Calculated properties

| Crystal | Space group | Case | Functional | Result | experiment |
|---|---|---|---|---|---|
| BiNaO2 | Cc | - | r2SCAN+rVV10 | magnetic moment 0.00 μB/atom | - |
| SrCO3 (strontium carbonate) | P6_2 | - | r²SCAN | calculated band gap 4.41 eV | - |
| CdHgPoTe | Pbam | spin-unpolarized | r2SCAN+rVV10 | density 7.69 g/cm³; cohesive energy 1.99 eV/atom | - |
| Be12MgC5N2 | R-3m | - | r²SCAN | shear modulus 218 GPa; Young's modulus 481 GPa | - |
| Mg2Ag2SiO5 | Ama2 | - | r²SCAN | formation energy -2.17 eV/atom | - |
| MoAu2Pd2Te5 | P-3 | - | r2SCAN+rVV10 | formation energy -0.20 eV/atom | - |
| NiCr2ReO6 | R-3 | - | r2SCAN+U | bulk modulus 139 GPa | - |
| zinc silicate-III | - | - | HSE06 | Young's modulus in HSE06 106 GPa; shear modulus in HSE06 41 GPa; bulk modulus 91 GPa | - |
| PtMn3 | P-4m2 | - | r²SCAN | volume 14.6 Å³/atom | PtMn3 (Pm-3m): volume = 14.08 Å³/atom (diffraction) |
| RuCrLaSrO6 | P2 | - | HSE06 | calculated band gap 1.66 eV | - |
| Ta2Pa2Na2O11 | C2/c | - | r2SCANh | calculated band gap 4.31 eV | - |
| Mn2CaGe2H | P4/mmm | (113) facet | r²SCAN | surface energy 1.08 J/m2 | - |